Simulation summary

At the DFT-PBEsol level, LaCuOS (space group P4/nmm) (-2% biaxial strain in the (001) plane) (remark: without LO-TO splitting) shows a highest-frequency Γ mode without LO–TO splitting of 487 cm-1. At the GW (G0W0@PBE) level, wurtzite magnesia ((0001) in-plane biaxial strain of +0.75%) shows a calculated min. direct gap of 5.458 eV. Experiment gives unstrained MgO (Fm-3m) a band gap of 7.8 eV.